Simulation summary

With r2SCAN, we obtain for tetragonal Ta-Mo-Rh compound Ta3Mo2Rh (space group No. 123) a volume of 16 Å³/atom. With MACE-MPA-0 (machine-learned potential), we obtain for BaGa2HfO6 (space group P4/mmm) a volume of 12 Å³/atom. With r2SCAN, we obtain for rhombohedral mercury zinc telluride (HgZn6Te7) (space group No. 160) a volume of 29 Å³/atom. With OFR2, we obtain for tetragonal Rb2ZnF2I2 (space group No. 139) a volume of 26 Å³/atom. Calculations on rhombohedral lead tin zinc selenide (Pb5SnZnSe7) (space group No. 160) (1.5 GPa) with SOGGA11 yield a volume of 26 Å³/atom. Calculations on Ca2TeF2 (space group P-3m1) (-1.5% biaxial strain in the (11-20) plane) with r2SCAN+SOC yield a volume of 21 Å³/atom. In experiments on unstrained HfSiO4 (I41/amd), the volume is 10.73 Å³/atom (diffraction). With GAM, we obtain for hafnon (HfSiO4) (uniaxially strained by -1% along [001]) a volume of 11 Å³/atom. Calculations on AlW8 (space group I4/mmm) with r2SCAN yield a volume of 16 Å³/atom. With r2SCAN, we obtain for Sc2W2BC2 (space group P1) (-0.8% biaxial strain in the (001) plane) a volume of 13 Å³/atom. With PBEsol, we obtain for AgIn2H7 (space group R-3m) a volume of 11 Å³/atom. With PBEsol, we obtain for trigonal lanthanum gold silicide (La2Au6Si) (space group No. 164) a volume of 21 Å³/atom. Calculations on orthorhombic zirconium niobium molybdenum silicide (ZrNbMo2Si2) (space group No. 31) with r2SCAN yield a volume of 16 Å³/atom. With PBEsol, we obtain for tetragonal ordered Mg0.4Cd0.2Zn0.4Te (space group No. 119) a volume of 31 Å³/atom. In the lab, MnFe2Si (Fm-3m) shows a volume of 10.92 Å³/atom (diffraction). Calculations on tetragonal manganese iron silicide (MnFe2Si) (space group No. 131) with PET-OMat-S (machine-learned potential) yield a volume of 11 Å³/atom. With PET-OMat-S (machine-learned potential), we obtain for MgCuZn2Se4 (space group I-42m) (+1% uniaxial strain along [100]) a volume of 24 Å³/atom. Calculations on orthorhombic Mg2BiSbN4 (space group No. 31) with PBEsol yield a volume of 15 Å³/atom.